DFT results

formula, symmetry, system, method, remark, result, observed
InB2P2Sb, P3m1, -, MS0, -, formation energy per atom 0.21 eV atom⁻¹, -
hexagonal Ba2Cl6Mg, P-62m, -, DFT-PBEsol, doubtful: two programs disagree under PBEsol, double refraction (n_e − n_o) -0.035, -
monoclinic Lu4N2O3, C2/m, -, DFT-PBEsol, -, incompressibility 134 GPa, -
orthorhombic O8Sn3Zr, Immm, -, DFT-PBEsol, -, S-wave velocity of the polycrystalline material 3.711 km/s; θ_D^el 533.4 K, -
orthorhombic CaFe2Si2, Fmmm, -, rVV10, -, average volume per atom 15.5 Å3/atom, -
orthorhombic Al2RhRu2Ti, Cmmm, -1.2% strain applied along the [010] axis, DFT-HSE06, -, N(E) within ~0.2 eV of E_F 0.243 states/eV per atom; elastic strain energy 1.896 meV atom⁻¹; uniaxial tensile stress (negative in compression) -3.722 GPa, -
orthorhombic BiOS2Y, Ima2, -, DFT (LDA), -, average volume per atom 19.7 Å3/atom, -
monoclinic O3Sn2Zn, C2/m, -, BEEF-vdW, doubtful: the gap is so narrow that the bands may be crossed or inverted, computed min. direct gap 0.176 eV, -
rhombohedral BiNaTe2, R-3m, -, DFT-HSE06, -, computed min. direct gap 1.860 eV, -
tetragonal MoNb2Pd, P4/mmm, -, vdW-DF3-opt1, -, formation energy per atom -0.16 eV atom⁻¹, -
hexagonal AlCSc3, P6_3/mmc, constrained to the Sc3AlO lattice, DFT-PBEsol, -, N(E) within ~0.2 eV of E_F 0.378 states/eV per atom, -
rhombohedral ordered Sr1.5Ca0.5NF, R-3m, -, DFT-r2SCAN, doubtful: the cell and its end members may not have kept one structure, mixing enthalpy with respect to Fd-3m Sr2NF and Fd-3m Ca2NF 16.44 meV atom⁻¹, -
Zr3Cd, Pm-3m, -, DFT-HSE06, "doubtful: the k-mesh, or the interpolation on it, may be too coarse", N(E) within ~0.2 eV of E_F 0.880 states/eV per atom; avg. Fermi velocity v_F 2.823 10⁵ m/s, -
tetragonal tantalum(IV) fluoride, I4/mmm, (001)-plane biaxial strain: -2%, DFT (LDA), without LO-TO splitting, maximum zone-center phonon frequency (no LO-TO splitting) 662 1/cm, -
Ti2SSe3, Pm, +3% uniaxial strain along [100], r2SCAN+D3(BJ), without LO-TO splitting, maximum zone-center phonon frequency (no LO-TO splitting) 354 1/cm, -
Nb3Au, Cmmm, -, DFT-HSE06, -, N(E) within ~0.2 eV of E_F 0.610 states/eV per atom; avg. Fermi velocity v_F 4.993 10⁵ m/s, -
rhombohedral Cd5SSe5Zn, R3, (0001)-plane biaxial strain: +0.5%, PET-OMAD-S (machine-learned potential), without LO-TO splitting, maximum zone-center phonon frequency (no LO-TO splitting) 269 1/cm, -
rhombohedral In2NTi2, R-3m, -, DFT-r2SCAN, -, lowest optical phonon frequency at Γ (imaginary shown as negative) 58.16 1/cm, -
VClBr3, Pmn21, at 4 GPa, rVV10, -, computed band-gap energy 0.00 eV, -
monoclinic ordered Mg0.5Cd0.5Se0.5Te0.5, Cc, -, DFT-r2SCAN, -, orientationally averaged effective hole mass (harmonic average) 0.398 m0, -
Ag2HgSnSe4, I-42m, -, MS1, -, average volume per atom 28.2 Å3/atom, Ag2HgSnSe4 (Pmn21): volume 27.13 Å³/atom (diffraction)
AlInWO6, P312, -, DFT-r2SCAN, -, electron band mass 1.09 m0, -
tetragonal IrMoSr, P4/nmm, -, HSE12s, without LO-TO splitting, maximum zone-center phonon frequency (no LO-TO splitting) 270 1/cm, -
orthorhombic Mg2Se3Sr, Immm, -, DFT-r2SCAN, -, formation energy per atom -1.69 eV atom⁻¹, -